Computed values

According to r2SCAN+rVV10, Bi2O3 in Pnma, orthorhombic has an average volume per atom of 17.4 Å³ per atom. Experimentally, Bi2O3 (P-421c) has a volume of 16.88 Å³/atom (diffraction).

According to r2SCAN meta-GGA, BaCoGaN2 in R-3m has an average volume per atom of 18.2 Å³ per atom.

According to r2SCAN meta-GGA, Ni3Pd5Ag in I4mm has an average volume per atom of 13.9 Å³ per atom.

At the r2SCAN+rVV10 level, Zn2MnWS6 in P1 shows an average volume per atom of 19.0 Å³ per atom.

According to r2SCAN+rVV10, MgWMo2Se6 in Cmcm, orthorhombic has an average volume per atom of 20.8 Å³ per atom.

According to r2SCAN meta-GGA, ZnPtO2 in Pc has an average volume per atom of 12.0 Å³ per atom.

According to r2SCAN+U, Y3GaO6 in R-3 (no spin) has an average volume per atom of 13.4 Å³ per atom.

At the r2SCAN+rVV10 level, ordered Cd0.5Zn0.5Sb2 in F222, orthorhombic (NM calculation) shows an average volume per atom of 29.2 Å³ per atom.

At the r2SCAN+rVV10 level, LaHf3As4 in Pbam shows an average volume per atom of 21.7 Å³ per atom.

At the r2SCAN meta-GGA level, clinopyroxene ZnSiO3 in C2/c, monoclinic shows an average volume per atom of 11.1 Å³ per atom. Experiment gives ZnSiO3 (C2/c) a volume of 11.05 Å³/atom (diffraction).

At the r2SCAN meta-GGA level, LaSc2Ge3 in Pnma shows an average volume per atom of 22.4 Å³ per atom.

According to HSE06 hybrid DFT, Na2Se2O7 in C2/c, monoclinic has an average volume per atom of 16.2 Å³ per atom.

At the r2SCAN+rVV10 level, Ag2TaNbTe5 in P-1, triclinic shows an average volume per atom of 25.6 Å³ per atom.

At the r2SCAN meta-GGA level, Ca2Sn in Pnma shows an average volume per atom of 31.9 Å³ per atom.

At the r2SCAN meta-GGA level, SrV3Si2 in P4/mmm, tetragonal shows an average volume per atom of 16.6 Å³ per atom.

At the r2SCAN+U level, FeAlO3 in C2/m, monoclinic shows an average volume per atom of 10.1 Å³ per atom. When FeAlO3 (Pna21) is measured, the volume is 9.82 Å³/atom (30 K, diffraction).